{"compound": "CrMoN2", "space_group": "R-3m", "method": "DFT-PBEsol", "remark": "not the ground state", "density [g/cm3]": 7.899, "average nearest-neighbor distance [Å]": 2.070, "a-axis lattice constant [Å]": 2.921, "c-axis length [Å]": 15.01, "average Cr-site bond length (6 nearest neighbors) [Å]": 2.038}
{"compound": "SiMoN2H4", "space_group": "Amm2", "method": "rev-vdW-DF2", "density [g/cm3]": 2.987, "average nearest-neighbor distance [Å]": 1.640, "a-axis lattice constant [Å]": 6.032, "unit-cell edge length b [Å]": 9.064, "c-axis length [Å]": 3.174, "average distance from the H site to its first coordination shell [Å]": 1.601}
{"compound": "ZrS2", "space_group": "P-3m1", "method": "PBE+D3(BJ)", "density [g/cm3]": 3.947, "average nearest-neighbor distance [Å]": 2.557, "a-axis lattice constant [Å]": 3.634, "c-axis length [Å]": 5.717, "average S-site bond length (3 nearest neighbors) [Å]": 2.557, "experimental value": "density 3.87 g/cm³ (hexagonal), a = 3.68, c = 5.85 Å (CdI2 type)"}
{"compound": "HgIn2S4 thiospinel", "method": "DFT-PBEsol", "density [g/cm3]": 5.755, "average nearest-neighbor distance [Å]": 2.565, "a-axis lattice constant [Å]": 10.88, "average In-site bond length (6 nearest neighbors) [Å]": 2.617, "experimental value": "density 5.79 g/cm³ (spinel), a = 10.812 Å (spinel)"}
{"compound": "TaVO5", "space_group": "I4mm", "method": "DFT-PBEsol", "density [g/cm3]": 4.357, "average nearest-neighbor distance [Å]": 1.799, "a-axis lattice constant [Å]": 5.094, "c-axis length [Å]": 9.163, "average V-site bond length (5 nearest neighbors) [Å]": 1.791}
{"compound": "TaTi2Co6", "space_group": "C222", "method": "DFT-r2SCAN", "density [g/cm3]": 9.254, "average nearest-neighbor distance [Å]": 2.443, "a-axis lattice constant [Å]": 4.405, "unit-cell edge length b [Å]": 7.982, "c-axis length [Å]": 6.434, "average distance from the Co site to its first coordination shell [Å]": 2.673}
{"compound": "CdCoS2", "space_group": "R3m", "method": "DFT-PBEsol", "density [g/cm3]": 5.018, "average nearest-neighbor distance [Å]": 2.271, "a-axis lattice constant [Å]": 3.750, "c-axis length [Å]": 19.19, "average S-site bond length (4 nearest neighbors) [Å]": 2.347}
{"compound": "Pt4GeSi", "space_group": "P-6m2", "method": "DFT-PBE", "density [g/cm3]": 15.64, "average nearest-neighbor distance [Å]": 2.548, "a-axis lattice constant [Å]": 4.157, "c-axis length [Å]": 6.251, "average distance from the Pt site to its first coordination shell [Å]": 2.850}
{"compound": "PdTe2", "space_group": "Pa-3", "method": "rev-vdW-DF2", "density [g/cm3]": 8.185, "average nearest-neighbor distance [Å]": 2.744, "a-axis lattice constant [Å]": 6.645, "average Te-site bond length (3 nearest neighbors) [Å]": 2.744, "experimental value": "PdTe2 (CdI2 type, P-3m1): density 8.29 g/cm³ (polycrystal)"}
{"compound": "monoclinic double perovskite Ba2NdNbO6", "space_group": "C2/m", "method": "DFT-PBE", "density [g/cm3]": 6.295, "average nearest-neighbor distance [Å]": 2.195, "a-axis lattice constant [Å]": 10.53, "unit-cell edge length b [Å]": 6.084, "c-axis length [Å]": 6.132, "β angle of the conventional unit cell [degrees]": 125.3, "experimental value": "b = 6.045 Å (X-ray powder diffraction, on the paper's own axes); Ba2NdNbO6 (Fm-3m): density 6.534 g/cm³"}
{"compound": "PbZnS2", "space_group": "R-3m", "method": "DFT-PBEsol", "density [g/cm3]": 6.868, "average nearest-neighbor distance [Å]": 2.654, "a-axis lattice constant [Å]": 3.823, "c-axis length [Å]": 19.30, "average Zn-site bond length (6 nearest neighbors) [Å]": 2.567}
{"compound": "RuGe2", "space_group": "Fm-3m", "method": "DFT-PBEsol", "density [g/cm3]": 8.123, "average nearest-neighbor distance [Å]": 2.538, "a-axis lattice constant [Å]": 5.862, "average Ge-site bond length (4 nearest neighbors) [Å]": 2.538}